[MACE-MPA-0 (machine-learned potential)] YAuOTe (P3m1): enthalpy of formation = -1.40 eV/atom
[DFT (r2SCAN)] NaInRe₂O₈ (I-4): hole effective mass (harmonic mean over directions) = 1.873 mₑ
[DFT (r2SCAN)] ScInN2 (P4/mmm), -0.5% uniaxial strain along [110]: CBM effective mass = 0.13 mₑ
[revTPSS] IrCo3 (P-6m2), -1% biaxial strain in the (0001) plane: net spin moment = 1.34 μB/atom
[SevenNet-0 (machine-learned potential)] ilmenite (TiFeO₃), +1% uniaxial strain along [0001]: strain-induced change in total energy = 0.401 meV/atom, uniaxial stress (tension positive) = 1.195 GPa
[DFT (PBE)] NbMo (Cmmm), at 16 GPa: near-Fermi-level density of states (DOS, window half-width ≈ 0.2 eV) = 0.577 states/eV per atom, average Fermi velocity = 8.291 10⁵ m/s
[SCAN] Li2NbOsS6 (R3) (remark: doubtful: it includes the strain energy of another functional's geometry): enthalpy of formation = -0.72 eV/atom
[HSE06@PBE] Ge₄SSe₃ (Pm), +0.5% biaxial strain in the (001) plane: computed lowest direct bandgap = 1.609 eV
[DFT (PBE)] sulvanite-type copper tantalum selenide (P-43m), -1.5% uniaxial strain along [111]: computed E_gap = 1.59 eV [experiment: unstrained Cu3TaSe4 (P-43m): optical gap 2.35 eV (at an unstated temperature, by optical absorption)]
[DFT (PBE)] WTaIr2Co4 (Amm2) (remark: doubtful): net spin moment = 0.18 μB/atom
[DFT (LDA)] Ba₂AgSb (Fm-3m): lowest zone-center optical phonon frequency (negative if imaginary) = 57.31 cm⁻¹
[DFT (r2SCAN)] B2 RuGa (Pm-3m): near-Fermi-level density of states (DOS, window half-width ≈ 0.2 eV) = 0.842 states/eV per atom, average Fermi velocity = 5.070 10⁵ m/s